Compound  Space group  Case  Theory  Remark  Result  observed
α-Si₃N₄  P31c  -  RPBE  -  electron effective mass m* 0.70 m0  Si3N4 (amorphous): electron mass = 0.5 m_e (film, approximate value)
ordered ScIn₀.₅Ga₀.₅O₃  P-3m1  -1.5% [0001] uniaxial strain  GGA-PBE  -  cell length a 3.412 angstrom; length of lattice vector c 12.40 angstrom; mass per unit volume 4.920 g/cc; average distance from each atom to its closest neighbor 2.078 angstrom; shortest In–neighbor distance in the first coordination shell 2.233 angstrom; distance from In to its farthest first-shell neighbor 2.233 angstrom  -
ordered Ga₀.₅Al₀.₅Se₀.₅S₀.₅  P3m1  ε_biax = -1.2% in the (0001) plane  r²SCAN+D3(BJ)  -  strain energy per atom 2.962 meV atom⁻¹; average in-plane stress (tensile positive) -1.677 GPa  -
PdAuSn2  P-3m1  +1.5% uniaxial strain along [0001], other dimensions held  GGA-PBE  -  calculated band-gap energy 0.0 eV  -
ZnSnO₂  P4mm  -  vdW-DF2  -  bulk elastic modulus 48 GPa  -
orthorhombic ZnGeN₂  Pna2₁  +1.5% [001]/[010] shear strain  PBE+D3(BJ)  -  hole conductivity effective mass (directional harmonic mean) 0.462 m0; strain energy per atom 0.612 meV atom⁻¹; shear stress 1.201 GPa  -
Ga₂BAs₃  P3m1  ε_biax = +2% in the (0001) plane  MACE-MPA-0 (machine-learned potential)  -  volume per atom 21 Å³/atom  -
CaCd₂As₂  P-3m1  -  MS2  -  volume per atom 24 Å³/atom  volume = 23.99 Å³/atom (diffraction)
ordered Sr₀.₅Ca₀.₅RuO₃  I-42m  -1% [100] uniaxial strain  r²SCAN  -  length of lattice vector c 7.658 angstrom; mass per unit volume 6.008 g/cc; average distance from each atom to its closest neighbor 2.058 angstrom; shortest Sr–neighbor distance in the first coordination shell 2.498 angstrom; distance from Sr to its farthest first-shell neighbor 3.035 angstrom; ⟨ε_⊥⟩ 0.326 %  -
LiPt₆Zn  P4/mmm  -  PET-OMAD-S (machine-learned potential)  without LO-TO splitting  highest Γ-point phonon frequency 372 cm⁻¹  -
CrFePt₂  P4/mmm  -  PET-OMat-S (machine-learned potential)  -  G_Hill 138.6 GPa; Young's modulus (Voigt–Reuss–Hill average) 324.8 GPa; elastic stiffness constant C11 270.2 GPa; elastic stiffness constant C12 72.72 GPa; elastic stiffness constant C13 118.1 GPa; elastic stiffness constant C33 354.2 GPa  -
SiSn  C222  -  r²SCAN  -  density of states within about 0.4 eV of the Fermi energy 0.397 states/eV per atom  -
Pb₆SnSe₇  I4/mmm  +1% [001] uniaxial strain  LDA  doubtful: the gap is so narrow that the bands may be crossed or inverted  calculated band-gap energy 0.1 eV  -
Y₂Sc₃N₅  C2/m  +0.8% [100] uniaxial strain  GGA-PBEsol  -  volume per atom 13 Å³/atom  -
Al₂NP  R3m  ε_biax = +1.2% in the (0001) plane  GGA-PBEsol  -  cell length a 3.487 angstrom; length of lattice vector c 17.33 angstrom; mass per unit volume 2.702 g/cc; average distance from each atom to its closest neighbor 2.034 angstrom; shortest P–neighbor distance in the first coordination shell 2.259 angstrom; distance from P to its farthest first-shell neighbor 2.343 angstrom  -
MnCo₃  P-6m2  -  MEAM (force field)  -  G_Hill 71.25 GPa; Young's modulus (Voigt–Reuss–Hill average) 189.3 GPa; elastic stiffness constant C11 293.3 GPa; elastic stiffness constant C12 137.7 GPa; elastic stiffness constant C13 124.7 GPa; elastic stiffness constant C33 298.2 GPa  -
SnSSe  -  2D slab  LDA  doubtful  electron affinity 5.4 eV  -
HfO2  P42/nmc  -3% biaxial strain in the (110) plane, other dimensions held  GGA-PBE  -  calculated minimum vertical band gap 4.600 eV  unstrained HfO2 (phase not stated): smallest direct gap = 5.9 eV
TlScS₂  P6₃/mmc  ε_biax = +2% in the (0001) plane  LDA  -  volume per atom 22 Å³/atom  -
4H-SiC  P6₃mc  -0.8% [0001] uniaxial strain  GFN1-xTB (tight binding)  -  calculated minimum vertical band gap 3.136 eV  unstrained SiC (3C, F-43m): smallest direct gap = 6.0 eV (298 K)
SiPb  P6₃mc  at 2 GPa  GGA-PBEsol  -  density of states within about 0.2 eV of the Fermi energy 0.078 states/eV per atom  -
TiW₄  C2/m  -  MS2  -  calculated band-gap energy 0.0 eV  -
ordered Hf₀.₄Ti₀.₆C  R-3m  ε_biax = -0.5% in the (0001) plane  GGA-PBE  -  density of states within about 0.2 eV of the Fermi energy 0.155 states/eV per atom; strain energy per atom 0.934 meV atom⁻¹; average in-plane stress (tensile positive) -2.667 GPa  -
MnRhCd2  Fm-3m  -  r²SCAN  -  net magnetization 1.0 Bohr magnetons per atom  -
Hf₂Zr₃In  P-6m2  -  GGA-PBE  -  density of states within about 0.2 eV of the Fermi energy 0.865 states/eV per atom  -
rock-salt ZnO  -  ε_biax = +0.5% in the (001) plane  GGA-PBEsol  -  minimum optical phonon frequency ω_min at the Γ point (imaginary modes negative) 217.9 cm⁻¹  -
TaS2  -  sheet, -2% biaxial strain in its plane  GGA-PBE  without LO-TO splitting  highest Γ-point phonon frequency 390 cm⁻¹  -
CoPt2Ni3  Cm  +1.6% biaxial strain in the (100) plane  EAM (force field)  -  strain energy per atom 2.739 meV atom⁻¹; average in-plane stress (tensile positive) 2.177 GPa  -
TiMn6Al3As3  P-6m2  -  PET-OMat-S (machine-learned potential)  -  elastic stiffness constant C44 80.02 GPa; Hill-averaged Poisson ratio 0.217; polycrystalline P-wave velocity 6.351 km/s; v_t (polycrystal) 3.816 km/s; Debye temperature Θ_D from the average sound velocity 521.6 K  -
BaCoSnSe₄  I-4  -  SevenNet-0 (machine-learned potential)  -  E_form -0.8 eV atom⁻¹  -
ordered Sc₀.₈Al₀.₂N  I4/mmm  -  PET-OMAD-S (machine-learned potential)  -  G_Hill 166.1 GPa; Young's modulus (Voigt–Reuss–Hill average) 390.1 GPa; elastic stiffness constant C11 425.3 GPa; elastic stiffness constant C12 65.87 GPa; elastic stiffness constant C13 102.6 GPa; elastic stiffness constant C33 402.9 GPa  -
GaSe  -  sheet, +1.6% biaxial strain in its plane  MACE-MPA-0 (machine-learned potential)  -  strain energy per atom 4.371 meV atom⁻¹; average in-plane stress (tensile positive) 1.340 N/m  -